According to HSE06, a RbV3O8(010) slab (P21/m) (outermost layer VO, subsurface O, from the bulk band edges) has an ionization potential (IP) of 8.66 eV.
At the HSE06 level, a hydrogen vacancy (VH) in C32H22F10N2O6 (P-1) (site multiplicity 2, Wyckoff letter i, coordinates 0.26, 0.74, 0.36) (remark: further charges may be stable) shows a donor level (+/0) above Ev of 0.48 eV and a donor ionization energy (+/0) of 3.06 eV.
At the r2SCAN level, a random alloy of Mo0.881Cr0.119Si2 (P6222) shows a ΔEf of -0.41 eV atom⁻¹.
At the r²SCAN with HSE06 band edges level, a vanadium vacancy (Vac_V) in V2Te2O9 (P21/c) (on the 4e position, fractional coordinates 0.29, 0.54, 0.26) shows a triple donor level (3+/2+) above Ev of 0.02 eV, a triple donor level (3+/2+) below Ec of 3.21 eV, a transition level (3-/5-) above Ev of 2.40 eV and a transition level (3-/5-) below Ec of 0.83 eV.
According to r²SCAN+rVV10, the (100) face of tin diiodide (SnI2) (C2/m) (outermost layer I, subsurface I and Sn, from the bulk band edges) has an ionization potential (IP) of 5.73 eV. In the lab, SnI2 (C2/m) shows an ionisation energy of 5.64 eV (film, UPS).
According to r²SCAN with HSE06 band edges, fluorine on the oxygen site (FO) in lithium peroxide (Li2O2) (P-62m) (Wyckoff position 4h (1/3, 2/3, 0.19)) (remark: further charges may be stable) has a PL FWHM (300 K, electron capture, initial charge 0) of 0.94 eV.
At the r2SCAN level, the (010) face of thorium heptaphosphide (ThP7) (P212121) (outermost layer P, subsurface half a plane of P and 3 P) shows a perpendicular relaxation of the outermost phosphorus atoms away from the slab's central plane of -0.17 angstrom.
According to r2SCAN, Ga_i diffusion in wurtzite beryllia (q=+3) has a migration energy for two-dimensional diffusion in the (0 0 1) plane of 2.15 eV and an upper-bound migration barrier for 3D percolation of 2.59 eV.
At the r²SCAN with HSE06 band edges level, N on O's site in K6Si2O7 (P21/c) (site 2a at 0 0 0, in the growth that favours it most) shows an energy of defect formation with the Fermi level at the gap centre of 1.41 eV.
According to r²SCAN+U, a CaCoSi2O6 pyroxene(110) slab (outermost layer O, subsurface Co, O and Si) has a perpendicular relaxation of the outermost oxygen atoms away from the slab's central plane of 0.01 angstrom.
According to r2SCAN, a neutral platinum vacancy (VPt) in Pt5InP (P4/mmm) (under Pt-rich growth conditions, 1a site at x = 0, y = 0, z = 0) has an E_form of 0.67 eV.
At the r²SCAN+rVV10 with HSE06 band edges level, a germanium vacancy (VGe) in Sr2AlGeP (P21/m) (growth conditions most conducive to defect formation) (remark: further charges may be stable) shows a defect formation energy at the valence band maximum (q = +4) of 2.44 eV, a defect formation energy at the valence band maximum (q = +3) of 1.94 eV, a defect formation energy at the valence band maximum (q = +2) of 1.53 eV, a defect formation energy at the valence band maximum (q = +1) of 1.81 eV and a defect formation energy at the valence band maximum (q = 0) of 2.31 eV.
At the r²SCAN with HSE06 band edges level, a nitrogen vacancy (VN) in Mg3MoN4 (Pmn21) (site multiplicity 4, Wyckoff letter b, coordinates 0.23, 0.68, 0.6) (remark: further charges may be stable) shows a zero-phonon line (ZPL) for hole capture at q = 0 of 3.08 eV, a lattice relaxation energy for hole capture by the 0 charge state of 0.59 eV, an avg. phonon energy (h⁺ capture at q = 0) of 82 meV, a lower bound on the Huang–Rhys factor S for hole capture in charge state 0 of 7.2, a classical barrier for nonradiative hole capture in charge state 0 of 2.62 eV and an Eem (radiative h⁺ capture, initial charge 0) of 2.49 eV.
At the r²SCAN+rVV10 with HSE06 band edges level, fluorine on the sulfur site (FS) in tetradymite (Bi2Te2S) (R-3m) (remark: further charges may be stable) shows a donor level (+/0) above Ev of 0.78 eV and a donor ionization energy (+/0) of 0.00 eV.
According to r²SCAN+U, the (01-12) face of cobalt orthogermanate (Co2GeO4) (R-3m) (outermost layer Ge, subsurface Co2O4, from the bulk band edges) has a CBM depth below vacuum of 3.00 eV.
At the r²SCAN with HSE06 band edges level, lithium on the zinc site (LiZn) in α-zinc metaphosphate (C2/c) (remark: further charges may be stable) shows an unpaired electron count at charge 0 of 1 and an unpaired electron count at charge -1 of 0.00.
At the r²SCAN with HSE06 band edges level, lithium on the zinc site (LiZn) in smithsonite (zinc carbonate) (growth conditions most conducive to defect formation) (remark: further charges may be stable) shows a defect formation energy at the valence band maximum (q = 0) of 1.41 eV and a defect formation energy at the valence band maximum (q = -1) of 2.40 eV.
At the r²SCAN with HSE06 band edges level, nitrogen on the selenium site (NSe) in BaSrCu2Se2F2 (P4mm) (Wyckoff position 1a (0, 0, 0.5)) shows a PL FWHM (300 K, electron capture, initial charge 0) of 0.41 eV.
At the HSE06 level, the iron-tin pair (FeGa–SnGa) in monoclinic gallia (remark: shallow levels aren't counted) shows a highest stable charge state of 1 e and a lowest stable charge state of 0 e.
At the r2SCAN level, a neutral Cd vacancy in CdZnS2 (Pmc21) (Cd-rich) shows an E_form of 4.26 eV.
According to HSE06, the carbon-copper pair (CAs–CuGa) in zinc-blende gallium(III) arsenide (F-43m) (remark: C_As–Cu_Ga(0) may not be converged; shallow levels aren't counted) has a highest stable charge state of 0 e.
According to HSE06, the (100) face of rhenium(VI) oxytetrafluoride (ReOF4) (C2/c) (outermost layer half a plane of F, subsurface F, 2 F, Re, OF, Re and OF, from the bulk band edges) has an ionization potential (IP) of 8.61 eV.
According to r2SCAN, a HfTaSn(101) slab (I4/mmm) (outermost layer Hf, subsurface Ta) has a work function Φ of 3.93 eV.
According to r²SCAN with HSE06 band edges, Be on B's site in Cu2AlBS4 (I-4) (remark: further charges may be stable) has an acceptor ionization energy (0/-) of 0.88 eV and an acceptor level (0/-) below Ec of 2.12 eV.
According to r²SCAN with HSE06 band edges, an yttrium vacancy (VY) in YScO2Se (P21/m) (growth conditions most conducive to defect formation) (remark: further charges may be stable) has an energy of defect formation with the Fermi level at the gap centre of 1.89 eV.
At the r²SCAN with HSE06 band edges level, hafnium on the lanthanum site (HfLa) in La2Pd2O5 (P42/m) (growth conditions most conducive to defect formation) (remark: further charges may be stable) shows a defect formation energy at the valence band maximum (q = +1) of 0.45 eV.
At the r2SCAN level, BaAg5In (Pnma) shows a ΔEf of -0.21 eV atom⁻¹.
At the PBE0 level, the gallium-gallium pair (GaSi–GaSi) in α-quartz silicon dioxide (P3221) shows a complex binding energy (isolated defects minus complex) for Ga_Si^0 + Ga_Si^0 → (Ga_Si-Ga_Si)^0 of 0.83 eV, a complex binding energy (isolated defects minus complex) for Ga_Si^- + Ga_Si^0 → (Ga_Si-Ga_Si)^- of 0.79 eV and a complex binding energy (isolated defects minus complex) for Ga_Si^- + Ga_Si^- → (Ga_Si-Ga_Si)^2- of -1.22 eV.
At the r²SCAN+rVV10 level, Bi2Se2S (Pnma) shows a calculated band gap Eg of 1.27 eV.
At the r²SCAN with HSE06 band edges level, an indium vacancy (VIn) in AIS (AgInS2) (R-3m) (growth conditions most conducive to defect formation) (remark: further charges may be stable) shows a defect formation energy at the valence band maximum (q = +1) of 1.25 eV, a defect formation energy at the valence band maximum (q = -1) of 2.31 eV and a defect formation energy at the valence band maximum (q = -3) of 3.45 eV.
According to r2SCAN, an A15 tungsten(111) slab (outermost layer half a plane of W, subsurface 3 W) has a perpendicular relaxation of the outermost tungsten atoms away from the slab's central plane of -0.27 angstrom.
At the r2SCAN level, Ba2CuF6 (I4/mmm) shows a ΔEf of -3.42 eV atom⁻¹.